| compound | space group | system | method | remark | calculated band gap [eV] | lab value |
|---|---|---|---|---|---|---|
| Cu2InAlSe4 | I-42m | (100) surface, 8.5 Å film | vdW-DF2 | - | 0.6 | - |
| Ba$_{2}$O$_{6}$SnTi | No. 225 | - | HSE06 | - | 4.5 | - |
| MgO$_{3}$Zn$_{2}$ (11$\bar{2}$0) surface | No. 164 | 4.5 Å thick layer | GGA-PBEsol | - | 0.0 | MgO3Zn2 (alloy, P63mc): band gap = 3.99 eV (film, optical transmission) |
| O$_{12}$Sc$_{6}$Te | No. 148 | - | HSE06 | - | 5.6 | - |
| Cr$_{2}$O$_{8}$Sr$_{3}$ (100) surface | No. 5 | 8.6 Å thick layer | LDA | doubtful: the gap is so narrow that the bands may be crossed or inverted | 0.1 | - |
| TaNbMoP3 | Cm, No. 8 | - | HSE03+SOC | - | 0.0 | - |
| AlIn$_{2}$Sc$_{5}$ (100) surface | No. 139 | 11.1 Å thick layer | HSE06 | - | 0.0 | - |
| FePd$_{3}$ | No. 139 | - | GGA-PBEsol | - | 0.0 | FePd3 (Pm-3m): band gap = 0 eV (a metal, no gap) |